Calculated properties

hexagonal Nb4GaC2P (P-6m2) (at 3 GPa) was studied in TM, where its volume equals 13.7 Å³/atom.
Within PET-OMat-S (machine-learned potential), cubic TiCo (Pm-3m) ([111] axis strained uniaxially by -1.2%) is found to have a volume of 13.2 Å³/atom.
Al7PAs2Sb4 (R3m) (at 2 GPa) was studied in DFT (PBEsol), where its volume equals 25.3 Å³/atom.
Within MS2, cubic KCaTa2O6 (Fm-3m) is found to have a volume of 12.7 Å³/atom.
W3MoO12 (I4mm) (+2.4% uniaxial strain along [100]) was studied in DFT (PBEsol), where its volume equals 14.1 Å³/atom.
rhombohedral ScGaMgO4 (R3m) was studied in MACE-MPA-0 (machine-learned potential), where its volume equals 11.6 Å³/atom.
Within DFT (r2SCAN), cubic Cs2LiInCl6 (Fm-3m) is found to have a volume of 27.6 Å³/atom. In the lab, Cs2LiInCl6 (R-3m) shows a volume of 28.02 Å³/atom (diffraction).
Within DFT (r2SCAN), orthorhombic ordered Sn0.75Si0.25 (Imm2) is found to have a volume of 31.0 Å³/atom.
orthorhombic MoCo5 (Cmmm) ((100) in-plane biaxial strain of -1.5%) was studied in DFT (PBEsol), where its volume equals 10.7 Å³/atom.
Within DFT (r2SCAN), tetragonal BaTaNO2 (P4/mmm) is found to have a volume of 13.8 Å³/atom.
Within DFT (r2SCAN), monoclinic Au2ZnSiS3Se (Cm) is found to have a volume of 22.5 Å³/atom.
Within DFT-LDA, MnRuRhGe (F-43m) (-1% biaxial strain in the (001) plane) is found to have a volume of 12.9 Å³/atom.
Co3GaAl2 (I4/mmm) (I4/mmm order with 67% unlike pairs) was studied in SevenNet-0 (machine-learned potential), where its volume equals 11.7 Å³/atom.
CsCoCl3 (P63/mmc) (+1.5% biaxial strain in the (0001) plane) was studied in DFT (PBEsol), where its volume equals 26.1 Å³/atom. Experimentally, unstrained CsCoCl3 (P63/mmc) has a volume of 27.09 Å³/atom (diffraction).
Within DFT (PBEsol), tetragonal AuCu2AsSe4 (P-42m) is found to have a volume of 19.7 Å³/atom.
rock-salt ZnS (Fm-3m) was studied in BEEF-vdW, where its volume equals 17.0 Å³/atom. Experimentally, ZnS (P63mc) has a volume of 19.81 Å³/atom (diffraction).
Within r2SCAN+D3(BJ), La2SnBr2 (R-3m) is found to have a volume of 35.9 Å³/atom.
triclinic Ga2TeSe2 (P1) ((001) in-plane biaxial strain of +2.4%) was studied in DFT (PBEsol), where its volume equals 27.7 Å³/atom. In experiments on unstrained Ga2TeSe2 (I41md), the volume is 28.26 Å³/atom (diffraction).
cubic KBaP (F-43m) was studied in PET-MAD-S 1.6 (machine-learned potential), where its volume equals 36.8 Å³/atom.
rhombohedral MnCr2SnSe6 (R3) was studied in DFT (PBEsol), where its volume equals 20.8 Å³/atom.
monoclinic K2PdHg2Cl8 (C2/m) was studied in r2SCAN+rVV10, where its volume equals 25.7 Å³/atom.
Within DFT (r2SCAN), tetragonal TaZrInAl (P4mm) is found to have a volume of 19.1 Å³/atom.
Within hybrid DFT (HSE06), AgAl3As2Se2 (P-4m2) is found to have a volume of 23.8 Å³/atom.
tetragonal TaW4Cr4 (I4/mmm) was studied in r2SCAN+rVV10, where its volume equals 14.1 Å³/atom.